First-principles data

compound  symmetry  system  method  remark  result  expt.
AlB2-type NbB2  P6/mmm  +2% biaxial strain in the (11-20) plane  r2SCAN  without LO-TO splitting  highest zone-center phonon 800 cm-1  -
ordered Mg0.5Zn0.5O  P63mc, No. 186  -  PBEsol  -  electron effective mass 0.24 m_e  -
hexagonal WC  P-6m2, No. 187  -  r2SCAN  -  density of states within about 0.2 eV of the Fermi level 0.130 states/eV per atom; Drude plasma energy (mean over directions) 3.132 eV; Drude plasma energy (in the basal plane) 3.160 eV; Drude plasma energy (along c) 3.077 eV; resistivity times mean free path, ρλ (mean over directions) 28.04 10⁻¹⁶ Ω m²; resistivity times mean free path, ρλ (in the basal plane) 26.54 10⁻¹⁶ Ω m²  -
sphalerite-type CdSe  -  +1.6% biaxial strain in the (001) plane  PET-MAD-S 1.6 (machine-learned potential)  -  volume 29 Å³/atom  unstrained CdSe (P63mc): volume 28.05 Å³/atom (diffraction)
B1 KF  -  at 10 GPa  PBEsol  -  Poisson's ratio (Hill average) 0.368  KF (NaCl structure, Fm-3m) at ambient pressure: Poisson's ratio 0.275 (polycrystal, 298 K, Voigt-Reuss-Hill average of single-crystal constants, from single-crystal elastic constants)
Na  Im-3m, No. 229  started as I-43d  WC  -  density of states within about 0.4 eV of the Fermi level 0.458 states/eV per atom  -
Sn3Ag  P-6m2, No. 187  -  PET-OMat-S (machine-learned potential)  -  lowest optical phonon at the zone centre (negative if imaginary) 22.58 cm⁻¹  -
HfF2  I4/mmm  -  PBEsol  -  density 9.822 g/cm³; mean distance to the nearest neighbour 2.297 Å; lattice constant a 3.947 Å; lattice constant c 4.699 Å; mean distance from the F site to its 6 nearest neighbours 2.314 Å  -
IrNb  P4/mmm, No. 123  -  optB86b-vdW  -  resistivity times mean free path, ρλ (mean over directions) 5.815 10⁻¹⁶ Ω m²; resistivity times mean free path, ρλ (in the basal plane) 5.666 10⁻¹⁶ Ω m²; resistivity times mean free path, ρλ (along c) 6.135 10⁻¹⁶ Ω m²; Poisson's ratio (Hill average) 0.316; longitudinal speed of sound in a polycrystal 5.330 km/s; transverse speed of sound in a polycrystal 2.762 km/s  -
Na4H3Cl  Pm-3m, No. 221  -  PBE  -  volume 18 Å³/atom  -
TaB  Cmcm, No. 63  -  PBEsol  -  volume 11 Å³/atom  volume 11.21 Å³/atom (diffraction)
Heusler LiPd2Ge  Fm-3m  -3% uniaxial strain along [001]  PET-MAD-S 1.6 (machine-learned potential)  -  lowest optical phonon at the zone centre (negative if imaginary) 108.9 cm⁻¹  -